First-principles data

Al$_{2}$PdSr (P2$_{1}$/m, #11) by OFR2 -> DOS within ~0.4 eV of E$_{F}$ 0.462 states/eV per atom
Ag$_{2}$Cu$_{2}$Ir$_{2}$Ni (P1, #1), P1 ordering, 46% unlike pairs by EV93 -> DOS within ~0.4 eV of E$_{F}$ 0.878 states/eV per atom
Hf$_{4}$In$_{5}$Pt$_{2}$ (P2/m, #10), under biaxial strain of -2.25% in the (001) plane by AM05 -> DOS within ~0.4 eV of E$_{F}$ 0.542 states/eV per atom
Al$_{3}$BCo$_{6}$Y$_{2}$ (P-6m2, #187), in the Y$_{2}$Ir$_{6}$Al$_{3}$B lattice by PBEsol -> DOS within ~0.4 eV of E$_{F}$ 1.137 states/eV per atom, electron spin polarization in an energy window around E$_{F}$ -38.50 %, largest local magnetic moment (spin contribution) 0.438 μ_B
BeZnSi2P4 (Ama2) by PBEsol -> DOS within ~0.4 eV of E$_{F}$ 0.080 states/eV per atom, energy relative to the I-4 ordering 65.66 meV atom⁻¹
Al$_{3}$InLa$_{4}$Zn$_{4}$ (Pm, #6), ε = -2.25% along [100], all other strain components zero by r²SCAN -> DOS within ~0.4 eV of E$_{F}$ 0.514 states/eV per atom, E$_{strain}$ 4.135 meV atom⁻¹, σ$_{uniaxial}$ (tensile > 0) -2.607 GPa
AgNiF4 (P21/c), spins parallel by BEEF-vdW -> DOS within ~0.4 eV of E$_{F}$ 0.399 states/eV per atom, electron spin polarization in an energy window around E$_{F}$ 42.75 %, largest local magnetic moment (spin contribution) 1.230 μ_B
Si3C2Ge (C222) by LDA -> DOS within ~0.4 eV of E$_{F}$ 0.104 states/eV per atom
Cr$_{2}$HfS$_{8}$Zr$_{2}$ (C2/m, #12) by LDA -> DOS within ~0.4 eV of E$_{F}$ 0.409 states/eV per atom, electron spin polarization in an energy window around E$_{F}$ 5.37 %, largest local magnetic moment (spin contribution) 2.535 μ_B
FeGeSc (I4/mmm, #139), AFM stacking of FM (001) layers by PBEsol+SOC -> DOS within ~0.4 eV of E$_{F}$ 0.638 states/eV per atom, largest local magnetic moment (spin contribution) 0.491 μ_B, largest orbital moment magnitude on any atom 0.022 μ_B, ΔE relative to the FM-initialized calculation 5.84 meV per Fe atom [experimental value: FeGeSc (P-62m): ordered moment = 0.53 μB (for Fe, at 4 K, by neutron diffraction, on a single crystal)]
Ga$_{2}$Ni$_{3}$Sc (P6$_{3}$/mmc, #194), ε = -3% along [0001], all other strain components zero by PBEsol -> DOS within ~0.4 eV of E$_{F}$ 0.494 states/eV per atom, E$_{strain}$ 8.080 meV atom⁻¹, σ$_{uniaxial}$ (tensile > 0) -6.922 GPa
Co$_{4}$Ge$_{4}$Nb$_{3}$ (Immm, #71) by BEEF-vdW -> DOS within ~0.4 eV of E$_{F}$ 0.753 states/eV per atom
Mo$_{6}$Nb$_{3}$TaW$_{2}$ (Immm, #71), at p = 12 GPa by r²SCAN -> DOS within ~0.4 eV of E$_{F}$ 0.464 states/eV per atom
Ni$_{13}$Pd$_{2}$ (P-1, #2) by r²SCAN -> DOS within ~0.4 eV of E$_{F}$ 1.179 states/eV per atom, electron spin polarization in an energy window around E$_{F}$ -76.43 %, largest local magnetic moment (spin contribution) 0.840 μ_B
Co$_{3}$NiSi$_{6}$Ta$_{2}$ (R3m, #160), at p = 12 GPa by vdW-DF-C09 -> DOS within ~0.4 eV of E$_{F}$ 0.342 states/eV per atom
Co$_{4}$NiSi$_{9}$W (R3m, #160), -1.2% [1-100] uniaxial strain by HSE06 -> DOS within ~0.4 eV of E$_{F}$ 0.237 states/eV per atom